| crystal | symmetry | case | method | remark | result | experiment |
|---|---|---|---|---|---|---|
| LaFe12O19 | P63/mmc | - | r2SCAN+U | - | magnetic moment 0.59 Bohr magnetons per atom | - |
| Ba3O | Cmme | - | DFT-LDA | - | average volume per atom 47.5 Å³/atom | - |
| La4Sb3 | I-43d | - | r2SCANh | - | mass density 6.68 g/cm3; energy relative to the most stable decomposition products 23 meV per atom | - |
| NdPt3Ga2(10-11) | P6/mmm | - | r²SCAN | - | E_surf 1.38 J m-2 | - |
| CuZnGaS3 | I-42d | - | r2SCAN+rVV10 | - | mass density 4.37 g/cm3; energy relative to the most stable decomposition products 4 meV per atom; cohesive energy per atom 3.81 eV per atom | - |
| Sm2ZrS5 | Pnma | - | r2SCAN+rVV10 | - | mass density 5.51 g/cm3; energy relative to the most stable decomposition products -53 meV per atom | - |
| Na2LiNi3O6 | P-1 | - | r2SCAN+U+rVV10 | - | K0 134 GPa | - |
| kesterite-type Cu2ZnSiTe4 | - | - | r2SCAN+rVV10 | - | average volume per atom 26.2 Å³/atom | - |
| La2Cu9In3 | Pnnm | - | r²SCAN | - | lowest E_f (antisite pair) -0.04 eV | - |
| Cd2OS | I-42d | - | QSGW with the vertex | - | bandgap Eg (QSGW + vertex) 2.01 eV; minimum direct band gap from QSGW with vertex corrections 2.01 eV | - |
| Ca4Ru6O19 | I23 | j: 0.89, double counting: following, kelvin: 600 | r2SCAN+DMFT at 600 K with J = 0.89 eV | - | spectral weight on magnetic ions normalised to the total at the poorer edge of the DMFT energy gap, assigned 0 if there is no gap or a broad band sets it 46 % | - |
| Ag2Ga2Te3Se | C2 | - | an optimally tuned hybrid (PBE-based, with a spin-orbit correction) | - | computed energy difference ΔEg between the smallest direct and fundamental band gaps using the optimally tuned (OT) hybrid 0.00 eV | - |
| orthorhombic perovskite CdSnO3 | - | - | the study of doping limits (r2SCAN, against HSE06's band edges) | - | n-type doping limit below the CBM -1.39 eV; E_pin(p-type) − E_VBM 1.68 eV | - |
| Mg2Co3Si | R-3m | - | r2SCAN, from the Fermi surface | - | average plasma frequency ωp 3.07 eV | - |
| Tl2Cu2GeTe4 | Fmm2 | - | r²SCAN | - | modulus of elasticity in shear 15 GPa; modulus of elasticity in tension 39 GPa | - |
| Heusler Co2FeSn(110) | - | - | RPBE | - | Ead of N using RPBE -0.22 eV | - |
| Zr5N4 | I4/m | - | r²SCAN | - | average volume per atom 13.5 Å³/atom | - |
| Sc6Fe2Tl | Immm | - | r²SCAN | - | surface energy γ of the lowest-energy face in its most stable termination 1.21 J m-2 | - |
| alpha-GaPO4 | P3121 | - | r²SCAN | - | computed bandgap 5.41 eV | band gap 7.1 eV |
| β-Ga2Se3 | - | - | r2SCAN+rVV10 | - | K0 38 GPa | bulk modulus 51 GPa (powder, high-pressure X-ray diffraction) |
| Sc5Zr4N10(010) | C2/m | - | RPBE | - | Ead of H using RPBE -0.52 eV | - |
| Sc5N4 | C2/m | - | GGA-PBEsol | - | mass density 4.14 g/cm3; energy relative to the most stable decomposition products 8 meV per atom; density of states at the Fermi level 0.27 per eV per atom | - |
| W2Be | I4/mcm | - | r²SCAN | - | average volume per atom 13.0 Å³/atom | - |
| BaCdAsF | P4/nmm | (103) surface | r2SCAN+rVV10 | - | E_surf 0.77 J m-2 | - |
| sudburyite (PdSb) | - | (11-20) face | r²SCAN | - | work function Φ 4.75 eV | - |
| TlAgTe | Pnma | (100) surface | the study of adsorption in HSE06 (starting from r2SCAN's structures) | - | energy of oxygen adsorption with the Heyd–Scuseria–Ernzerhof (HSE06) functional 1.99 eV; energy of sulfur adsorption with the Heyd–Scuseria–Ernzerhof (HSE06) functional 0.60 eV; HSE06 adsorption energy difference ΔE_O* − ΔE_S* 1.39 eV | - |
| Zn8Al15MoO32 | R-3m | - | r2SCANh | the magnetic order is undecided | largest atom-resolved magnetic moment 1.68 Bohr magnetons; saturation magnetisation μ_0M_s 0.07 T | - |
| Mg2Ga2O5 | R3m | - | HSE | - | smallest HSE06 direct gap between the first and second conduction bands near the band edge (up to 5 eV) 1.58 eV | - |
| B2AsP | I-42d | - | r2SCANh | - | computed bandgap 1.86 eV | - |
| BaTe2 | I4/mcm | - | a search for surface states (r2SCAN+rVV10) | may differ on a face or cut of like energy | computed extent of unoccupied surface states into the band gap 0.02 eV; computed band gap narrowing due to occupied surface states 0.00 eV; computed combined extension of occupied and unoccupied surface states into the gap 0.02 eV | - |
| NdCu2Zn9(210) | I41/amd | - | RPBE | - | Ead of H using RPBE -0.291 eV; ΔE_CO* (RPBE) -0.99 eV; DFT-RPBE adsorption energy of atomic hydrogen minus that of CO 0.70 eV | - |
| Sr3Ga2O6(100) | P21 | - | r²SCAN | - | E_surf 0.92 J m-2 | - |